DFT results

formula & space group & case & method & remark & result & lab value \\
\hline
Co1 Fe1 Ge4 Y2 & C2 & ε_biax = +2.25% in the (001) plane, all other strains zero & hybrid DFT (HSE06) & - & DOS near E_F (about ±0.4 eV) 0.467 states/eV per atom & - \\
Co2PtFe8 & C2/m & - & DFT (PBEsol) & - & net spin moment 2.26 μB per atom & - \\
Al1 Ir1 Sr1 Ti1 & F-43m & - & PET-OMat-S (machine-learned potential) & - & V/N 18.5 A^3/atom & - \\
Hf1 Mg2 N4 Ti1 & P1 & - & PET-OMAD-S (machine-learned potential) & doubtful: the cells may differ in a second way, such as a distortion that only some of them made, so their differences needn't come from the stated change & E − E(P2/m ordering) -4.193 meV per atom & - \\
D1a WNi4 & - & - & DFT (PBEsol) & - & V/N 11.3 A^3/atom & volume 11.67 Å³/atom (diffraction) \\
Mn3 Ni1 & P-4m2 & in the Mn3Rh lattice & DFT (PBEsol) & - & average nearest-neighbor distance 2.502 Å; mean distance between the nickel site and the 12 closest atoms 2.556 Å & - \\
Ag2 Be1 Ge1 O4 & I-4 & - & r2SCAN0 & - & computed min. direct gap 3.588 eV & - \\
wurtzite MnTe & - & (10-10)-plane biaxial strain: +2% & DFT-LDA & not the ground state & DOS near E_F (about ±0.2 eV) 0.767 states/eV per atom; ⟨v_F⟩ 1.292 10⁵ m/s; DOS spin polarization near E_F -73.52 %; maximum local spin moment 4.193 Bohr magnetons & unstrained MnTe (NiAs type, P63/mmc): ordered moment 5 μB (for Mn) \\
Nb9AsO25 & P4/n & -3% uniaxial strain along [110] & DFT (r2SCAN) & - & computed band-gap energy 2.72 eV & - \\
scheelite-type SrMoO4 & I41/a & - & HSE06+BSE & - & binding energy E_bind of the lowest momentum-direct exciton 1.825 eV; energy of the first bright exciton 3.921 eV; refractive index at λ = 589 nm from the Bethe–Salpeter equation 1.959 & refractive index 1.91 (at 589 nm) \\
Pd4 V5 W3 & I4mm & I4mm ordering, 50% unlike pairs & HISS & - & DOS near E_F (about ±0.4 eV) 0.449 states/eV per atom & - \\
In1 Ni1 Sn1 & F-43m & - & DFT (r2SCAN) & - & bulk modulus 96 GPa & - \\
Ca4 Ge1 Mg4 Si3 & I4mm & (001)-plane biaxial strain: +1.5% & hybrid DFT (HSE06) & - & computed min. direct gap 0.478 eV; E_strain 3.565 meV per atom; average in-plane stress (tensile positive) 1.448 GPa & - \\
Mg1 O4 Sn2 Zn1 & Imm2 & - & RS-DDH & - & computed min. direct gap 2.977 eV & - \\
SrCa2Te3 & P-3m1 & - & PET-OMat-S (machine-learned potential) & - & Voigt–Reuss–Hill shear modulus 21.81 GPa; isotropic Young's modulus in the Voigt–Reuss–Hill (VRH) scheme 54.19 GPa; c11 61.94 GPa; c12 18.70 GPa; c13 24.02 GPa; c33 57.99 GPa & - \\
Ge3 Se1 Te2 & P3m1 & - & PET-OMAD-S (machine-learned potential) & - & formation energy -0.14 eV per atom & - \\
Cd2 S1 Se3 Zn2 & P-421m & - & WC & - & onset of the high-absorption region (α ≥ 10/μm) 2.479 eV; 589 nm reflectivity 24.61 %; n at 589 nm 2.928; extinction coefficient k at 589 nm 0.327; n at 193 nm 1.956; extinction coefficient k at 193 nm 1.708 & - \\
Nb2CoAl3 & Cmmm & - & SOGGA11 & - & V/N 15.4 A^3/atom & - \\
Cd5 Hg2 S7 & I-4m2 & - & SevenNet-0 (machine-learned potential) & - & formation energy -0.49 eV per atom & - \\
Ba3 O6 Tl2 & I4/mmm & in the Ba3In2O6 lattice & DFT (PBEsol) & - & 589 nm reflectivity 17.96 %; n at 589 nm 2.386; extinction coefficient k at 589 nm 0.410; n at 193 nm 2.045; extinction coefficient k at 193 nm 1.092 & - \\
Ba2 Ga1 Nb1 O6 & P4/mmm & uniaxial [100] strain of -2.4%, laterally clamped & MACE-MPA-0 (machine-learned potential) & without LO-TO splitting & highest Γ-point phonon frequency 656 cm^-1 & - \\
Ca1 F6 Ge1 & P-31c & - & hybrid DFT (HSE06) & - & computed band-gap energy 8.83 eV & - \\
Cd2 Hg1 Te5 Zn2 & I-4m2 & in the Mg2HgZn2Te5 lattice & r2SCAN0 & - & computed band-gap energy 2.37 eV & - \\
C4 Hf1 Mo1 Si2 & P3m1 & - & MACE-MPA-0 (machine-learned potential) & doubtful: it relaxed to a cell whose proportions differ from the given one's by over 8% & c44 40.05 GPa; ν_VRH 0.359 & - \\